{"formula": "VCrTi2Ta2C6", "sg": "C2", "xc": "r2SCAN+rVV10", "remark": "doubtful", "volume [Å³ per atom]": 10.1}
{"formula": "cubic HfAuAl", "sg": "#216", "xc": "HSE06", "volume [Å³ per atom]": 20.2}
{"formula": "orthorhombic SrCu₂O₃", "sg": "#65", "case": "under 5 GPa", "xc": "HSE06", "volume [Å³ per atom]": 12.6}
{"formula": "orthorhombic ScAgSn", "sg": "#38", "xc": "HSE06", "volume [Å³ per atom]": 21.0, "experiment": "ScAgSn (P-62m): volume = 20.94 Å³/atom (293 K, diffraction)"}
{"formula": "orthorhombic Ca₂BiSb₂", "sg": "#71", "xc": "PBEsol", "volume [Å³ per atom]": 29.4}
{"formula": "tetragonal ordered Ga₀.₆In₀.₄Bi", "sg": "#119", "xc": "HSE06", "volume [Å³ per atom]": 34.5}
{"formula": "In2Al3As3P2", "sg": "R3m", "case": "+0.5% biaxial strain in the (0001) plane", "xc": "GFN1-xTB (tight binding)", "volume [Å³ per atom]": 23.4}
{"formula": "zinc blende ZnO", "xc": "vdW-DF2", "volume [Å³ per atom]": 13.0, "experiment": "ZnO (P63mc): volume = 11.90 Å³/atom (298 K, diffraction)"}
{"formula": "monoclinic Ba₄AsSe₂Cl", "sg": "#10", "xc": "PET-MAD-S 1.6+D3(BJ) (machine-learned potential)", "volume [Å³ per atom]": 35.8}
{"formula": "Cd4SSeTe2", "sg": "Amm2", "xc": "r2SCAN", "volume [Å³ per atom]": 31.0}
{"formula": "tetragonal Cu₃MoAs₂", "sg": "#115", "xc": "r2SCAN", "volume [Å³ per atom]": 14.6}
{"formula": "monoclinic ordered Sn₀.₂₅Si₀.₃₇₅Ge₀.₃₇₅", "sg": "#6", "xc": "GFN1-xTB (tight binding)", "volume [Å³ per atom]": 25.1}